Simulation summary

According to HSE06 hybrid DFT, K4Te2(CO3) (space group P-3m1) has a calculated direct band gap of 1.88 eV. According to r2SCANh, BeAl2SeS3 (space group Pnma) has a calculated band gap of 3.41 eV. According to r2SCAN+rVV10, triclinic Cu5I13Ti2 (space group No. 1) has a ΔHf of -0.49 eV per atom. According to DFT (PBE), orthorhombic AuCsHg (space group No. 63) has a ΔHf of -0.24 eV per atom. According to r2SCAN meta-GGA, orthorhombic Mn3O6Tl (space group No. 63) has an atomic volume of 14.4 A^3/atom. At the r2SCAN meta-GGA level, orthorhombic GeOsTi (space group No. 46) shows a ΔHf of -0.58 eV per atom. According to HSE06 hybrid DFT, orthorhombic K2O2Sn (space group No. 19) has a ΔHf of -1.39 eV per atom. At the r2SCAN+U+rVV10 level, monoclinic F8MnSb (space group No. 15) shows a density of 3.93 g/cm³ and a ΔE vs. competing phases of 25 meV/atom. According to r2SCAN+rVV10, cubic AgBr6IrRb2 (space group No. 225) has a density of 5.40 g/cm³, a ΔE vs. competing phases of 28 meV/atom and a cohesive energy of the solid of 3.15 eV per atom. At the r2SCAN meta-GGA level, monoclinic CuFeMnTe3 (space group No. 9) shows an atomic volume of 28.0 A^3/atom. At the r2SCAN+U level, cubic double perovskite CrO6SbSr2 shows a highest magnetic moment on any atom of 2.41 μB, a spontaneous magnetization of 0.00 T and an energy of the lowest non-ferromagnetic order relative to the ferromagnetic state of -6 meV per magnetic atom. Measurements on CrO6SbSr2 (P-1) find an ordered moment of 2.368 μB (for Cr, 2 K, neutron powder diffraction). According to r2SCAN meta-GGA, rhombohedral Mn3O8Zn2 (space group No. 166) has a highest magnetic moment on any atom of 2.48 μB, a spontaneous magnetization of 0.00 T and an energy of the lowest non-ferromagnetic order relative to the ferromagnetic state of -1 meV per magnetic atom. At the r2SCAN+rVV10, harmonic level, Na5AuSb2 (space group R-3m) shows a lowest optical phonon frequency ω_opt(Γ) in r2SCAN (< 0 if imaginary) of 37 cm⁻¹, a highest zone-centre mode frequency from r²SCAN, neglecting LO–TO splitting of 198 cm⁻¹, an ω_min at cell-doubling q-points (r2SCAN, negative if imaginary) of 9 cm⁻¹, a phonon ω_min (r2SCAN, negative if imaginary, else 0) of 0 cm⁻¹, a maximum phonon frequency (r2SCAN) of 213 cm⁻¹ and a ⟨ωph⟩ (r2SCAN) of 116 cm⁻¹. According to r2SCAN+U, orthorhombic F7K2W (space group No. 20) has a density of 3.45 g/cm³ and a ΔE vs. competing phases of 9 meV/atom. According to r2SCAN meta-GGA, LiAgGaF6 (space group C2/c) has a highest magnetic moment on any atom of 0.61 μB, a spontaneous magnetization of 0.00 T and an energy of the lowest non-ferromagnetic order relative to the ferromagnetic state of -8 meV per magnetic atom. According to r2SCAN+U, monoclinic CrF4In2 (space group No. 12) has a density of 4.30 g/cm³ and a ΔE vs. competing phases of 94 meV/atom. According to HSE06 hybrid DFT, monoclinic LaO6PaRa2 (space group No. 12) has a ΔHf of -3.35 eV per atom. At the r2SCAN meta-GGA level, orthorhombic MnRhRu2Si4Sm2 (space group No. 21) shows a ΔHf of -0.94 eV per atom. At the DFT (PBE) level, cubic ReRu3Ta4 (space group No. 229) shows a ΔHf of -0.32 eV per atom. At the r2SCAN+U level, rhombohedral Fe2NiO6Tc (space group No. 146) shows a ΔHf of -1.62 eV per atom. According to r2SCAN+rVV10, triclinic F4Ga2O10S3 (space group No. 1) has a density of 3.28 g/cm³ and a cohesive energy of the solid of 4.32 eV per atom. According to DFT (PBE), ZrVSi (space group P4/nmm) has a density of 5.74 g/cm³, a ΔE vs. competing phases of -60 meV/atom, a cohesive energy of the solid of 6.14 eV per atom and an electronic density of states at the Fermi level N(EF) of 0.49 per eV per atom. At the r2SCAN meta-GGA level, orthorhombic BiF3 (space group No. 63) shows a magnetic moment per atom of 0.00 μ_B/atom. At the r2SCAN+U+rVV10 level, orthorhombic Br6CsMnW (space group No. 51) shows a ΔHf of -1.14 eV per atom.